DFT results

crystal; symmetry; theory; result; expt.
GaSiCN; No. 160; r2SCANh; "computed minimum direct energy gap 3.99 eV; ρ 4.81 g/cc; energy relative to the most stable decomposition products 76 meV per atom"; -
Si6O9N2; No. 167; HSE06; computed minimum direct energy gap 6.90 eV; -
rhombohedral yttrium oxyfluoride; -; HSE06; computed minimum direct energy gap 6.66 eV; band gap = 7.2 eV (powder)
CaAlO4B; No. 173; r2SCAN; computed minimum direct energy gap 5.01 eV; -